First-principles data

rhombohedral ordered In0.5Ga0.5N (No. 166); PET-OMAD-S (machine-learned potential); arithmetic mean of the Voigt and Reuss shear moduli: 89.18 GPa; isotropic Young's modulus in the Voigt–Reuss–Hill (VRH) scheme: 232.1 GPa; C11: 321.2 GPa; C12: 162.4 GPa; C13: 99.22 GPa; C33: 388.8 GPa
cubic Mo (molybdenum) (No. 229), at 7.5 GPa; MEAM (force field); atomic volume: 15.2 Å3/atom; vs experiment: Mo (Im-3m) at ambient pressure: volume 15.58 Å³/atom (diffraction)
cubic TiNb3C4 (No. 221); PBEsol; enthalpy of formation: -0.74 eV atom⁻¹
Cs2PbCl6 (Fm-3m), on the lattice of Cs2PtCl6; r²SCAN; mean NN distance: 2.787 Å; mean Pb-site bond distance (CN = 6): 2.541 Å
cubic RuRhAgCu (No. 216), on the lattice of RuRhAgAl; r²SCAN; magnetization M: 0.80 μB per atom
tetragonal ordered Zr0.5Hf0.5C (No. 123), on the lattice of ZrTaC2; PET-OMat-S (machine-learned potential); bulk modulus K: 285 GPa
β-cristobalite silicon(IV) oxide (No. 122), +3% biaxial strain in the (001) plane; PBEsol; bulk modulus K: 22 GPa; vs experiment: unstrained SiO2 (amorphous, fused silica): bulk modulus 36.6 GPa
Pb2STe (R-3m); r²SCAN; calculated E_gap: 0.77 eV
strontiofluorite (strontium difluoride), +1.5% biaxial strain in the (110) plane; WC (remark: doubtful); direction-averaged hole mass mh (harmonic mean): 2.161 m_0
In2NAs (P-4m2); PBEsol; Debye temperature from elastic constants: 249.6 K
purple plague (AuAl2) (Fm-3m); r²SCAN; electronic DOS in a window of about ±0.4 eV centered on the Fermi energy: 0.287 states/eV per atom; Drude plasma energy ħω_p averaged over directions: 7.700 eV; (ρλ)_avg over directions: 10.22 10⁻¹⁶ Ω m²
cubic Al (aluminium) (No. 225), +1.6% biaxial strain in the (111) plane, other dimensions held; r²SCAN; basal-plane ρλ: 5.268 10⁻¹⁶ Ω m²; ρ × λ parallel to the c axis: 5.348 10⁻¹⁶ Ω m²; E_strained − E_unstrained: 5.350 meV/atom; average in-plane stress (tensile positive): 3.212 GPa
CuAu-ordered Ga0.5Al0.5As, +0.8% uniaxial strain along [001]; HSE06@PBE; calculated E_gap: 1.75 eV
α-elemental tin, at 1 GPa; PBE; electronic DOS in a window of about ±0.2 eV centered on the Fermi energy: 0.073 states/eV per atom
trigonal NbWCN (No. 156); r²SCAN; enthalpy of formation: -0.68 eV atom⁻¹
wurtzite ZnO (P63mc); AM05; direction-averaged hole mass mh (harmonic mean): 0.442 m_0; vs experiment: hole mass 0.59 m_e (overall value)
wurtzite zinc monoselenide, at 1 GPa; PBEsol; lowest zone-center optical phonon frequency (negative if imaginary): 52.65 cm-1; average κL at room temperature: 16.80 W/(m·K); lattice thermal conductivity κ⊥ (normal to c) at room temperature: 16.45 W/(m·K); c-axis κ_lat at room temperature: 17.49 W/(m·K); orientation-averaged phonon thermal conductivity at room temperature for isotopically pure material: 17.55 W/(m·K); vs experiment: ZnSe (F-43m) at ambient pressure: thermal conductivity 19 W/(m K) (300 K), thermal conductivity 0.19 W/(cm K) (300 K, lattice part), thermal conductivity 18 W/(m K) (polycrystal, CVD)
rhombohedral Ba2N (dibarium nitride) (No. 166), +2% biaxial strain in the (0001) plane; LDA; electronic DOS in a window of about ±0.2 eV centered on the Fermi energy: 0.665 states/eV per atom; average Fermi velocity: 2.744 10⁵ m/s
Pt2Si (I4/mmm), at 7.5 GPa; LDA; electronic DOS in a window of about ±0.2 eV centered on the Fermi energy: 0.245 states/eV per atom; average Fermi velocity: 10.45 10⁵ m/s
rhombohedral sodium azide, +3% uniaxial strain along [0001]; PBEsol (remark: doubtful; without LO-TO splitting); top zone-centre optical mode: 2182 cm-1
B1 lithium fluoride; GW (G0W0 from LDA); calculated minimum direct band gap: 14.08 eV; vs experiment: band gap 13.6 eV (NaCl structure)
cubic CdO (cadmium monoxide) (No. 225), +2.4% uniaxial strain along [111], other dimensions held; PBE; electronic DOS in a window of about ±0.2 eV centered on the Fermi energy: 0.043 states/eV per atom
trigonal ScYAlN3 (No. 156); LDA (VWN); calculated E_gap: 0.22 eV
α-LiAlO2 (R-3m), -4.5% uniaxial strain along [0001]; PBEsol (remark: without LO-TO splitting); top zone-centre optical mode: 719 cm-1